{"formula": "InAlGa2As2Sb2", "sg": "Pm, #6", "xc": "DFT (LDA)", "V/N [Å3/atom]": 26.3}
{"formula": "TaVO5", "sg": "Pm", "xc": "DFT (PBE)", "unit-cell parameter a [Å]": 3.838, "unit-cell edge length b [Å]": 3.680, "unit cell dimension c [Å]": 6.528, "ρ [g/cm^3]": 5.724, "mean NN distance [Å]": 1.830, "angle between the a and c axes of the conventional cell [deg]": 101.1}
{"formula": "CaIn2BiP", "sg": "P63mc, #186", "xc": "PBE+D4", "average DOS within approximately ±0.2 eV of the Fermi level [states/eV per atom]": 0.126}
{"formula": "Hf2CAl", "sg": "Imm2, #44", "xc": "DFT (PBEsol)", "average DOS within approximately ±0.2 eV of the Fermi level [states/eV per atom]": 0.594, "average Fermi velocity [10⁵ m/s]": 2.927}
{"formula": "PtMn", "sg": "P4/mmm, #123", "case": "at 10 GPa, relaxed from the Cmmm structure", "xc": "DFT (PBEsol)", "remark": "doubtful", "ΔH relative to the CsCl structure type [meV atom⁻¹]": -48.06}
{"formula": "In3GaSe4", "case": "sheet, +2% biaxial strain in its plane", "xc": "GLLB-SC", "calculated Eg (direct) [eV]": 2.434}
{"formula": "ZrTe2", "case": "two-dimensional crystal", "xc": "DFT (LDA)", "mean NN distance [Å]": 2.854, "thickness excluding van der Waals radii [Å]": 3.600, "unit-cell parameter a [Å]": 3.835, "mean distance d_avg of the 3 nearest atoms from the Te site [Å]": 2.854}
{"formula": "K2V8O17", "sg": "C2/m, #12", "xc": "PBE+U", "unit-cell parameter a [Å]": 15.70, "unit-cell edge length b [Å]": 3.867, "unit cell dimension c [Å]": 11.94, "angle between the a and c axes of the conventional cell [deg]": 96.10}
{"formula": "rock-salt BaO", "sg": "Fm-3m", "observed": "C44 35.5 GPa (single crystal, 293 K, ultrasonic)", "xc": "revPBE+D3(BJ)", "c44 [GPa]": 34.49}
{"formula": "CoAgCu2", "sg": "C2/m, #12", "xc": "DFT (PBE)", "average DOS within approximately ±0.2 eV of the Fermi level [states/eV per atom]": 0.859, "average Fermi velocity [10⁵ m/s]": 3.000, "spin polarisation of the electronic states near the Fermi level [%]": -60.35, "largest single-site spin moment (m_max) [μB]": 1.593}
{"formula": "VGe2Sb", "sg": "R3m", "xc": "PET-OMat-S (machine-learned potential)", "V/N [Å3/atom]": 20.2}
{"formula": "Hg2CrO4", "sg": "C2/c", "xc": "rev-vdW-DF2", "CBM effective mass [m0]": 0.74}
{"formula": "Ba5Ni4NO13", "sg": "Pm", "xc": "DFT (r2SCAN)", "magnetization M [Bohr magnetons per atom]": 0.22}
{"formula": "NiCu3Al3", "sg": "Cm, #8", "case": "-1.5% [010] uniaxial strain", "xc": "DFT (PBEsol)", "V/N [Å3/atom]": 12.4}
{"formula": "LuTl3", "sg": "Pm-3m, #221", "observed": "volume 24.94 Å³/atom (diffraction)", "xc": "WC", "V/N [Å3/atom]": 25.0}
{"formula": "Fe9CoPd2", "sg": "P4/mmm, #123", "case": "+1.5% (001) biaxial strain", "xc": "DFT (PBEsol)", "unit-cell parameter a [Å]": 4.055, "unit cell dimension c [Å]": 8.763, "ρ [g/cm^3]": 8.923, "mean NN distance [Å]": 2.479, "shortest Pd–X distance (X in the first shell) [Å]": 2.522, "longest Pd–neighbour distance in the first coordination sphere [Å]": 3.059}
{"formula": "PbSrRu2O6", "sg": "P4mm, #99", "xc": "DFT (LDA)", "magnetization M [Bohr magnetons per atom]": 0.28}
{"formula": "GaAl2N3", "sg": "Cm", "case": "Cm order with 50% unlike pairs", "observed": "GaAl2N3 (alloy, P63mc): band gap 4.87 eV (film, optical transmittance and reflectance)", "xc": "HSE06@PBE", "calculated Eg (direct) [eV]": 4.708}
{"formula": "YLuO3", "sg": "P63/mmc, #194", "xc": "DFT (PBE)", "formation energy per atom [eV per atom]": -3.48}
{"formula": "TiTaMoSi6", "sg": "P2, #3", "xc": "DFT (r2SCAN)", "formation energy per atom [eV per atom]": -0.47}
{"formula": "BaCuPbO4", "sg": "I4mm", "xc": "PBE+U", "average DOS within approximately ±0.2 eV of the Fermi level [states/eV per atom]": 0.386}
{"formula": "Ga4NPAs2", "sg": "Aem2, #39", "xc": "PBE+D3(BJ)", "remark": "doubtful: it includes the strain energy of another functional's geometry", "formation energy per atom [eV per atom]": -0.27}
{"formula": "ScAlO3", "sg": "P4/mbm, #127", "xc": "DFT (PBEsol)", "calculated E_gap [eV]": 2.20}
{"formula": "Sn2CSi5", "sg": "Cmm2, #35", "case": "pressurized to 1 GPa", "xc": "DFT (r2SCAN)", "V/N [Å3/atom]": 20.2}